[DFT-r2SCAN] CaEu₄C₃P₂ (space group Pnma): E_f = -0.78 eV per atom
[HSEsol] CaCu₂O₄ (space group I4₁/a): E_f = -1.32 eV per atom
[DFT-r2SCAN] NbB₂ (space group C2/m): E_f = -0.70 eV per atom; vs experiment: NbB2 (P6/mmm): formation enthalpy -219 kJ/mol (298 K, calorimetry)
[DFT-r2SCAN] Sr2(O2)(OH)2 (space group C2/m): E_f = -2.00 eV per atom